1. HfTi₅C₃N₃ [Cm], +3.6% biaxial strain in the (100) plane: DFT-r2SCAN V/N 10.8 Å³ per atom
2. ordered CoGe₀.₅Si₀.₅ [P2₁], -2.4% biaxial strain in the (100) plane: DFT-PBE V/N 11.4 Å³ per atom
3. Hf₂ZrNbO₈ [Pmm2], -1% biaxial strain in the (001) plane: DFT-PBEsol V/N 10.6 Å³ per atom
4. vacancy-ordered double perovskite Cs2SnCl6 [Fm-3m]: DFT (LDA) V/N 26.8 Å³ per atom; vs lab value: volume = 30.77 Å³/atom (diffraction)
5. LiNbO₃ [C2/m]: SevenNet-l3i5 (machine-learned potential) V/N 12.9 Å³ per atom; vs lab value: LiNbO3 (R3c): volume = 10.62 Å³/atom (diffraction)
6. ordered Hf₀.₂₅Zr₀.₇₅O₂ [Amm2]: DFT-PBE V/N 11.5 Å³ per atom
7. 14H-SiC, +0.8% biaxial strain in the (0001) plane: GFN1-xTB (tight binding) V/N 11.4 Å³ per atom; vs lab value: unstrained SiC (P3m1): volume = 10.35 Å³/atom (diffraction)
8. nickeline (NiAs) [P6₃/mmc]: PET-OMat-S (machine-learned potential) V/N 14.4 Å³ per atom; vs lab value: volume = 14.07 Å³/atom (diffraction)
9. Janus SnSSe: DFT (LDA) V/N 23.0 Å³ per atom
10. ordered In₀.₅Ga₀.₅AlO₃ [Cm], -0.75% biaxial strain in the (010) plane: DFT (LDA) V/N 10.4 Å³ per atom
11. ordered CuCl₀.₆Br₀.₄ [Immm]: DFT-PBEsol V/N 16.9 Å³ per atom
12. LaLuCO [R3m]: DFT-PBEsol V/N 16.0 Å³ per atom
13. InBNP [P3m1]: DFT-PBEsol V/N 13.7 Å³ per atom
14. B3 AlP: PET-OMat-S (machine-learned potential) V/N 20.9 Å³ per atom
15. In₂Ga₃AlN₆ [Cm]: DFT-PBEsol V/N 12.5 Å³ per atom
16. cubic Sr₂MgWO₆: MACE-MPA-0 (machine-learned potential) V/N 12.9 Å³ per atom